We ran DFT (PBEsol) on monoclinic Al₂In₄NSb₅ in Pm and found that its near-Fermi-level density of states (DOS, window half-width ≈ 0.4 eV) is 0.175 states/eV per atom. We ran DFT-LDA on orthorhombic Br₂ITl₃ in Immm (remark: doubtful) and found that its average electron effective mass is 0.26 m_0. When orthorhombic AuGeLaZn₂ in Fmm2 is calculated with PET-MAD-S 1.6 (machine-learned potential), the volume is 20 Å3/atom. When ZrPd2Zn3 in P4mm is calculated with HSE06 hybrid DFT, the calculated band gap is 0.0 eV. We ran PET-OMAD-S (machine-learned potential) on InGa2N2As in Imm2 and found that its GH is 45.24 GPa, its Hill-averaged Young's modulus is 119.8 GPa, its ν_VRH is 0.324, its speed of sound (longitudinal, polycrystalline) is 5.221 km/s, its transverse elastic wave velocity in the polycrystal is 2.666 km/s and its θD from elastic constants is 356.4 K. When cubic AgInPdSc in F4̄3m is calculated with r2SCAN meta-GGA, the near-Fermi-level density of states (DOS, window half-width ≈ 0.2 eV) is 0.517 states/eV per atom and the average Fermi velocity is 5.498 10⁵ m/s. When MgCdZnTe3 in R3m is calculated with r2SCAN-L, the harmonic mean of the directional hole effective masses is 0.325 m_0. We ran DFT (PBEsol) on orthorhombic SiTiZn in Cmcm and found that its near-Fermi-level density of states (DOS, window half-width ≈ 0.2 eV) is 0.644 states/eV per atom, its GH is 60.32 GPa, its Hill-averaged Young's modulus is 154.5 GPa, its direction-averaged Drude plasma frequency is 3.883 eV, its ρ0λ averaged over transport directions is 13.48 10⁻¹⁶ Ω m² and its ν_VRH is 0.281. When trigonal AlGa₄LuP₆ in P3m1 is calculated with DFT (PBEsol) (remark: without LO-TO splitting), the top zone-centre optical mode is 446 cm^-1. When tetragonal MoPd₄ in I4/m ((001) plane strained biaxially by +3%, remaining dimensions unchanged) is calculated with MEAM (force field), the min. optical phonon freq. at Γ (imag. as negative) is 95.76 cm^-1. We ran PET-OMAD-S (machine-learned potential) on monoclinic SSeTeZn₃ in Cc and found that its formation energy per atom is -0.6 eV atom⁻¹. We ran DFT (PBEsol) on monoclinic Al₄N₃P in Cm and found that its calculated band gap is 0.2 eV. When Sn2PtS4Se2 in P3m1 is calculated with r2SCAN+D3(BJ), the harmonic mean of the directional hole effective masses is 1.248 m_0. We ran B1WC on SnPbCl2I2 in P-1 and found that its calculated band gap is 3.1 eV. When cubic ordered Cd₀.₂₅Zn₀.₇₅Se in P4̄3m is calculated with rVV10 (remark: doubtful: it includes the strain energy of another functional's geometry), the formation energy per atom is -0.6 eV atom⁻¹. We ran DFT (PBEsol) on orthorhombic AsPSiZn in I2₁2₁2₁ and found that its calculated band gap is 1.0 eV. When Si3As4 in P-43m is calculated with HSE06 hybrid DFT (remark: doubtful: it includes the strain energy of another functional's geometry), the formation energy per atom is -0.1 eV atom⁻¹. We ran r2SCAN meta-GGA on scheelite-type BaMoO₄ in I4₁/a and found that its volume is 17 Å3/atom. Measurements on it find a volume of 16.67 Å³/atom (298 K, diffraction). When monoclinic AsNSr₆ in C2/m is calculated with r2SCAN meta-GGA, the formation energy per atom is -0.6 eV atom⁻¹. We ran r2SCAN+D4 on orthorhombic AuNaRbSb in Ama2 and found that its volume is 32 Å3/atom. We ran DFT (PBEsol) on monoclinic BaO₃PbPt in C2/m and found that its volume is 16 Å3/atom. We ran AM05 on cubic CCdY₃ in Pm3̄m (with the lattice vectors of MgY₃C) (remark: doubtful: the average over energy may be far from the value at the Fermi level itself, and can even change the other way) and found that its near-Fermi-level density of states (DOS, window half-width ≈ 0.2 eV) is 1.421 states/eV per atom. We ran mBEEF on orthorhombic Cl₃FRb₂V in Immm (+1.6% uniaxial strain parallel to [001]) (remark: not the ground state) and found that its maximum spin magnetic moment on a single atom is 2.701 μB. When monoclinic Al₂AsBi₃GaIn in Pm (3 GPa) is calculated with PET-MAD-S 1.6 (machine-learned potential), the volume is 29 Å3/atom.